When FeScGeSe$_{5}$ (No. 2) is calculated with r2SCAN+rVV10, the V/N is 26.2 Å3/atom.
We ran r²SCAN on the (010) face of La$_{3}$Ni$_{4}$ (No. 63) (non-spin-polarized) and found that its surface energy is 0.89 J/m^2.
We ran r2SCAN+U on Zn$_{4}$Fe$_{19}$O$_{32}$ (No. 8) and found that its max. atomic moment is 4.01 Bohr magnetons, its spontaneous magnetization is 1.24 T and its magnetic energy difference ΔE = E$_{other}$ − E$_{FM}$ (lowest-energy other order) is -98 meV per magnetic atom.
We ran r²SCAN on the (010) face of Na$_{2}$LiMnAs$_{2}$ (No. 72) and found that its WF is 2.69 eV.
We ran r2SCAN+rVV10 on MnCuZnP$_{2}$ (No. 156) and found that its crystal density is 5.34 g/cm3, its decomposition energy ΔE$_{d}$ (compound minus competing phases) is 106 meV atom⁻¹, its cohesive energy of the solid is 3.53 eV per atom and its total density of states (TDOS) at E$_{F}$ is 0.32 per eV per atom.
We ran r²SCAN on Cu$_{2}$TaO$_{4}$ (No. 37) and found that its max. atomic moment is 0.64 Bohr magnetons, its spontaneous magnetization is 0.00 T and its magnetic energy difference ΔE = E$_{other}$ − E$_{FM}$ (lowest-energy other order) is -13 meV per magnetic atom.
We ran r²SCAN on Na$_{2}$Sr$_{9}$Ni$_{4}$O$_{18}$ (No. 150) and found that its net magnetization is 0.00 μB/atom.
We ran r²SCAN on Sc6Ga2N (Fm-3m) (remark: the magnetic order is undecided) and found that its net magnetization is 0.12 μB/atom.
When TiP$_{3}$N$_{6}$ (No. 4) is calculated with r2SCAN+rVV10, the crystal density is 3.59 g/cm3, the decomposition energy ΔE$_{d}$ (compound minus competing phases) is 120 meV atom⁻¹ and the cohesive energy of the solid is 5.12 eV per atom.
We ran r²SCAN on WSi (P4/nmm) and found that its formation enthalpy is -0.23 eV per atom.
When ZnAu$_{2}$SiS$_{4}$ (No. 82) is calculated with r²SCAN, the V/N is 20.4 Å3/atom.
We ran r²SCAN on Sr$_{9}$Ni$_{2}$Pd$_{19}$ (No. 164) and found that its formation enthalpy is -0.57 eV per atom.
We ran r2SCAN+rVV10 on BaGe$_{2}$Te$_{3}$ (No. 167) and found that its crystal density is 5.34 g/cm3, its decomposition energy ΔE$_{d}$ (compound minus competing phases) is 161 meV atom⁻¹ and its cohesive energy of the solid is 3.58 eV per atom.
We ran r²SCAN on Cu2IrO5 (C2/c) and found that its formation enthalpy is -0.73 eV per atom.
We ran PBEsol+DMFT at 600 K, paramagnetic on RuIr2O6 (P42/mnm) (double counting: following, bands: pbesol, kelvin: 600) and found that its paramagnetic DMFT band gap is 0.0 eV, its ratio of the DMFT effective mass to the band mass is 1.19, its γ per formula unit (DMFT) is 17.4 mJ/(mol K²), its largest PM-state long-lived site magnetic moment along one axis calculated with DMFT is 0.30 Bohr magnetons and its highest DMFT-calculated instantaneous local moment along the quantization axis is 1.43 Bohr magnetons.
We ran r²SCAN on CoP2 (P21/c) and found that its formation enthalpy is -0.52 eV per atom.
When Li$_{3}$Co$_{4}$Ni$_{3}$Ga$_{8}$ (No. 65) is calculated with GGA-PBEsol (remark: the magnetic order is undecided), the max. atomic moment is 1.33 Bohr magnetons, the spontaneous magnetization is 0.00 T, the magnitude of the spin polarization at the Fermi level is 0.00 % and the magnetic energy difference ΔE = E$_{other}$ − E$_{FM}$ (lowest-energy other order) is 0.0 meV per magnetic atom.
When Sr$_{2}$VO$_{4}$F (No. 15) is calculated with r²SCAN, the net magnetization is 0.00 μB/atom.
When GeS2 (P42/nmc) (no spin) is calculated with r2SCAN+rVV10, the formation enthalpy is -0.37 eV per atom. Experimentally, GeS2 (P21/c) has a formation enthalpy of -125 kJ/mol (at 298 K, by fluorine bomb calorimetry).
When ScSnSbS5 (P21/m) is calculated with HSE06+D3, the theoretical smallest direct gap is 1.38 eV and the crystal density is 4.13 g/cm3.
We ran r²SCAN on Sc$_{3}$In$_{3}$N$_{2}$O$_{2}$F$_{20}$ (No. 2) and found that its ε$_{∞}$ (r2SCAN) is 2.42.
When Ba$_{2}$HfOS$_{3}$ (No. 129) is calculated with r²SCAN, the formation enthalpy is -2.41 eV per atom.
When HfMnZn$_{2}$ (No. 164) is calculated with r²SCAN, the net magnetization is 0.00 μB/atom.
We ran r2SCAN+U on InVO$_{3}$ (No. 5) (remark: the magnetic order is undecided) and found that its net magnetization is 0.30 μB/atom.